DFT results

Task: estimate the r²SCANh+D4 result for rhombohedral ordered Mg0.625Zn0.375O (R3m, #160).
Answer: computed smallest direct gap 4.034 eV

Task: estimate the DFT (PBEsol) result for monoclinic AlScSi2O7 (C2, #5) (-0.75% biaxial strain parallel to (100)).
Answer: computed smallest direct gap 4.558 eV

Experiment gives LiCl (NaCl structure, Fm-3m) a band gap of 9.4 eV.
Task: estimate the PBE0@PBE result for hexagonal lithium chloride LiCl (P6_3mc, #186).
Answer: computed smallest direct gap 8.087 eV

In experiments on CdTe (P63mc), the band gap is 1.47 eV (film, UV-Vis absorption).
Q: What does PBE0@PBE give for wurtzite CdTe?
A: The computed smallest direct gap is 2.202 eV.

Q: What does rVV10 give for trigonal SnScGeSbSe5 (P3m1, #156) (-2% biaxial strain parallel to (0001))?
A: The computed smallest direct gap is 0.759 eV.

Task: estimate the HSE06@PBE result for monoclinic ordered In0.75Ga0.25Se (Pm, #6) (-1.2% uniaxial deformation along [100]).
Answer: computed smallest direct gap 1.039 eV

Task: estimate the HSE03 result for monoclinic lanthanum yttrium lutetium oxide La2YLuO6 (Pm, #6).
Answer: computed smallest direct gap 5.391 eV

Task: estimate the rSCAN result for hexagonal Cs2CO3 (P6_3/mcm, #193).
Answer: computed smallest direct gap 3.868 eV

When Se (P3121) is measured, the smallest direct gap is 1.95 eV (at an unstated temperature).
Q: What does DFT (PBE) give for trigonal Se (P3121)?
A: The computed smallest direct gap is 1.216 eV.

Q: What does DFT-LDA give for cubic cesium scandium thallium chloride Cs2ScTlCl6 (Fm-3m, #225) (-0.8% biaxial strain parallel to (001))?
A: The computed smallest direct gap is 2.989 eV.

Q: What does r²SCAN+rVV10 give for monoclinic potassium tin bromide K2SnBr6 (P2_1/c, #14) (-0.5% biaxial strain parallel to (001))?
A: The computed smallest direct gap is 2.192 eV.

Measurements on YTaO4 (C2/c) find a band gap of 5.0 eV (transmittance).
Task: estimate the r2SCAN meta-GGA result for tetragonal yttrium tantalum oxide YTaO4 (P-4m2, #115).
Answer: computed smallest direct gap 3.270 eV

Q: What does DFT (PBEsol) give for tetragonal ordered MgSn0.5Si0.5N2 (I-4, #82) (-2% biaxial strain parallel to (001))?
A: The computed smallest direct gap is 2.429 eV.

Task: estimate the DFT (PBE) result for NiAs-type MgS (P6_3/mmc, #194).
Answer: computed smallest direct gap 3.623 eV

Q: What does DFT (PBEsol) give for a freestanding sheet of MoSeTe (biaxial strain ε∥ = +2%)?
A: The computed smallest direct gap is 1.222 eV.

Task: estimate the DFT-LDA result for rhombohedral ordered In0.5Al0.5Sb (R3m, #160).
Answer: computed smallest direct gap 0.542 eV

Task: estimate the PBE0 result for HfSi3O8 (C2/m).
Answer: computed smallest direct gap 6.073 eV

Task: estimate the HSE06 hybrid DFT result for trigonal ZrHfSiO6 (P3m1, #156) (in the unit cell of HfZrTiO6).
Answer: computed smallest direct gap 3.906 eV

Q: What does GW (G0W0@PBEsol) give for monoclinic ordered GeS0.5Se0.25Te0.25 (Pm, #6) (+3% biaxial strain parallel to (001), zero out-of-plane strain)?
A: The computed smallest direct gap is 1.142 eV.

Task: estimate the DFT-LDA result for cubic IrLiCs2C6N6 (Fm-3m, #225) (+2.4% biaxial strain parallel to (001)).
Answer: computed smallest direct gap 5.403 eV

Q: What does DFT (PBEsol) give for NaBaZrBiO6 (F-43m)?
A: The computed smallest direct gap is 1.209 eV.

Q: What does GW (G0W0@PBE) give for smithsonite (ZnCO3)?
A: The computed smallest direct gap is 6.853 eV.

As measured, unstrained AlSb (phase not stated) has a smallest direct gap of 2.3 eV (298 K, at zone centre).
Task: estimate the DFT (PBE) result for wurtzite AlSb (P6_3mc, #186) (+2% biaxial strain parallel to (10-10), zero out-of-plane strain).
Answer: computed smallest direct gap 0.856 eV

Measurements on In0.5Ga0.5Sb (alloy, F-43m) find a band gap of 0.43 eV.
Q: What does PBEsol0 give for orthorhombic ordered In0.5Ga0.5Sb (Pmn2_1, #31)?
A: The computed smallest direct gap is 0.935 eV.

Q: What does HSE06@PBE give for tetragonal ordered Zr0.75Hf0.25S2 (P-4m2, #115)?
A: The computed smallest direct gap is 1.884 eV.

Q: What does HSE06 hybrid DFT give for thortveitite-type Sc2Si2O7 (+3% biaxial strain parallel to (001))?
A: The computed smallest direct gap is 6.393 eV.

Q: What does DFT (PBE) give for rhombohedral yttrium chromium oxide YCrO3 (R-3c, #167) (-0.5% biaxial strain parallel to (0001))?
A: The computed smallest direct gap is 1.623 eV.

Task: estimate the DFT (PBEsol) result for anti-Ruddlesden-Popper Sr4Sb2O (I4/mmm).
Answer: computed smallest direct gap 1.082 eV

Q: What does revPBE give for trigonal ordered Cd0.5Hg0.5Te (P3m1, #156) (remark: doubtful: the gap is so narrow that the bands may be crossed or inverted)?
A: The computed smallest direct gap is 0.023 eV.

Experimentally, Mg2GeO4 (spinel, Fd-3m) has an optical gap of 5.1 eV (film, spectroscopic ellipsometry).
Task: estimate the r2SCAN meta-GGA result for trigonal Mg2GeO4 (P-3m1, #164) (+1% biaxial strain parallel to (0001), zero out-of-plane strain).
Answer: computed smallest direct gap 3.962 eV

Q: What does GW (G0W0@PBE) give for tetragonal hafnium tin oxide HfSn3O8 (P-4m2, #115)?
A: The computed smallest direct gap is 2.206 eV.

Task: estimate the r²SCAN+rVV10 result for monoclinic InSb3Te6 (Cm, #8).
Answer: computed smallest direct gap 0.695 eV